Calculated properties

Q: What does HSEsol give for Ca8Hf3GeO16 (space group P21/m)?
A: The calculated band gap is 5.08 eV.

Task: estimate the HSE06 result for 3R-AgScO2.
Answer: calculated band gap 3.54 eV
Measurements on it find an optical gap of 3.8 eV (powder, diffuse reflectance).